{"formula": "Fe₅Pd", "sg": "P-3m1, #164", "xc": "DFT (r2SCAN)", "volume [Å³/atom]": 12.7}
{"formula": "Fe₂Mn₂Ni₃Pd", "sg": "C2/m, #12", "xc": "HSEsol", "computed band gap [eV]": 0.00}
{"formula": "BS", "sg": "P-3m1, #164", "xc": "HSE06+D3", "bulk modulus [GPa]": 53, "measured": "BS (rhombohedral r-BS, R-3m): bulk modulus 42.2 GPa (powder, 300 K, synchrotron X-ray diffraction in diamond anvil cell)"}
{"formula": "Mn2CoPt2Ni", "sg": "P4mm", "xc": "DFT (r2SCAN)", "remark": "not the ground state", "elastic constant C13 [GPa]": 155.7, "elastic constant C33 [GPa]": 222.3, "elastic constant C44 [GPa]": 98.02, "largest spin moment on one atom [μB]": 4.116, "Poisson's ratio (Hill average)": 0.318, "longitudinal speed of sound in a polycrystal [km/s]": 4.745}
{"formula": "C16H4Cl4N4", "sg": "P-1", "xc": "rVV10", "mean electron mass [m_e]": 4.00}
{"formula": "C₉H₄ClN₃S₂", "sg": "P2₁/c, #14", "xc": "mTASK", "mean electron mass [m_e]": 6.54}
{"formula": "Ti4Mn3Pd", "sg": "P4/mmm", "case": "+1.6% uniaxial strain along [110]", "xc": "DFT (r2SCAN)", "remark": "doubtful", "net moment [μB/atom]": 0.17}
{"formula": "Ag₂Gd₂In", "sg": "P4/mbm, #127", "xc": "DFT-PBEsol", "remark": "without LO-TO splitting", "top optical phonon [cm-1]": 166}